Computed values

* BaFe2P2Br2 [C2/m, no. 12]: MACE-MPA-0 (machine-learned potential) (remark: without LO-TO splitting) top optical phonon 392 cm-1
* ordered Mg0.5Zn0.5Te [P3m1, no. 156]: DFT (PBEsol) (remark: without LO-TO splitting) top optical phonon 263 cm-1
* zinc-blende aluminum monophosphide [F-43m, no. 216], +1.6% isotropic strain within the (001) plane: r2SCAN meta-GGA (remark: without LO-TO splitting) top optical phonon 433 cm-1; vs experimental value: unstrained AlP (zincblende, F-43m): zone-centre TO phonon 54.5 meV, or 440 cm⁻¹
* TiTaSiGe [Pmmm]: rev-vdW-DF2 (remark: without LO-TO splitting) top optical phonon 360 cm-1
* Ni3Sb [Pm-3m]: DFT (PBEsol) (remark: without LO-TO splitting) top optical phonon 275 cm-1
* BaSr2Zr3O9 [P-3m1, no. 164]: AM05 (remark: without LO-TO splitting) top optical phonon 818 cm-1
* ordered GaP0.25As0.5Sb0.25 [Amm2, no. 38]: PET-OMat-S (machine-learned potential) (remark: without LO-TO splitting) top optical phonon 315 cm-1
* ordered ZnTe0.25Se0.5S0.25 [P-42m, no. 111]: PW91 (remark: without LO-TO splitting) top optical phonon 261 cm-1
* Ta3VO10 [Amm2], +4.5% shear strain between [001] and [100]: DFT (PBEsol) (remark: without LO-TO splitting) top optical phonon 1014 cm-1
* AlCl3 [C2/m]: PBE+D3(BJ) (remark: without LO-TO splitting) top optical phonon 442 cm-1
* ordered In0.5Ga0.5S0.5Se0.5, freestanding sheet, ε_biax = -1.5% in plane: PET-OMat-S+D3(BJ) (machine-learned potential) (remark: without LO-TO splitting) top optical phonon 309 cm-1
* α-zirconium, +1.5% isotropic strain within the (10-10) plane: PET-OMat-S (machine-learned potential) (remark: without LO-TO splitting) top optical phonon 118 cm-1
* ZrGeTe [P4/nmm, no. 129], uniaxial ε_[001] = +2.4%, ε_⊥ = 0: PET-OMat-S+D3(BJ) (machine-learned potential) (remark: without LO-TO splitting) top optical phonon 230 cm-1
* Mn2FeNi9 [Cmmm, no. 65]: MACE-MPA-0 (machine-learned potential) (remark: without LO-TO splitting) top optical phonon 270 cm-1
* hcp Ag [P63/mmc], +0.75% biaxial strain in the (0001) plane: DFT (PBE) (remark: without LO-TO splitting) top optical phonon 157 cm-1
* Sb2Se2Te [R-3m, no. 166], (0001) in-plane biaxial strain of +2%, no out-of-plane cell relaxation: PBE+D3(BJ) (remark: without LO-TO splitting) top optical phonon 183 cm-1
* PtS2 [P-3m1], +3% uniaxial strain along [1-100]: MACE-MPA-0+D3(BJ) (machine-learned potential) (remark: doubtful: it relaxed to a cell whose proportions differ from the given one's by over 8%; without LO-TO splitting) top optical phonon 320 cm-1; vs experimental value: PtS2 (P-3m1): highest zone-centre phonon 343 cm⁻¹ (film, Raman)
* fluorite-type Al2Cu: DFT (PBEsol) (remark: without LO-TO splitting) top optical phonon 287 cm-1
* RuNiGe2 [Pmc21]: PET-OMat-S (machine-learned potential) (remark: without LO-TO splitting) top optical phonon 273 cm-1
* ordered Ge0.25Si0.75 [P2/m, no. 10], -2.4% isotropic strain within the (100) plane: r2SCAN meta-GGA (remark: without LO-TO splitting) top optical phonon 527 cm-1; vs experimental value: Ge0.25Si0.75 (diamond-type random alloy, Fd-3m): highest zone-centre phonon 502 cm⁻¹ (film, 300 K, Raman scattering)
* beta-quartz GeO2 [P6222]: DFT (PBEsol) (remark: without LO-TO splitting) top optical phonon 1005 cm-1; vs experimental value: GeO2 (rutile, P42/mnm): highest zone-centre phonon 870 cm⁻¹ (B2g Raman)
* B2 nickel monoaluminide, +1% isotropic strain within the (001) plane: DFT (PBE) (remark: without LO-TO splitting) top optical phonon 287 cm-1
* Hf3VCN3 [I4mm]: MACE-MPA-0 (machine-learned potential) (remark: without LO-TO splitting) top optical phonon 556 cm-1
* SrPbAl4Te8 [P422, no. 89]: PET-MAD-S 1.6 (machine-learned potential) (remark: without LO-TO splitting) top optical phonon 362 cm-1
* RbCaBr3 [Pm-3m]: r2SCAN meta-GGA (remark: without LO-TO splitting) top optical phonon 216 cm-1
* chalcopyrite CuGaS2 [I-42d], started as Cc: DFT (PBE) (remark: without LO-TO splitting) top optical phonon 337 cm-1; vs experimental value: highest zone-centre phonon 372 cm⁻¹ (chalcopyrite, Raman spectroscopy)
* AgKBr2 [P4/mmm]: PET-MAD-S 1.6 (machine-learned potential) (remark: without LO-TO splitting) top optical phonon 175 cm-1
* ordered Ga0.125Al0.875P [Pm, no. 6], +1% uniaxial strain parallel to [010]: DFT (PBEsol) (remark: without LO-TO splitting) top optical phonon 431 cm-1
* SrTaNb2O6 [Amm2]: SevenNet-l3i5 (machine-learned potential) (remark: without LO-TO splitting) top optical phonon 633 cm-1
* CuMnCl4 [Cmmm, no. 65]: PET-OMat-S (machine-learned potential) (remark: doubtful: it relaxed to a cell whose proportions differ from the given one's by over 8%; without LO-TO splitting) top optical phonon 292 cm-1
* Zn2InAlO5 [P63/mmc]: MACE-MPA-0 (machine-learned potential) (remark: without LO-TO splitting) top optical phonon 635 cm-1
* InBP2 [P3m1, no. 156]: DFT-LDA (remark: without LO-TO splitting) top optical phonon 711 cm-1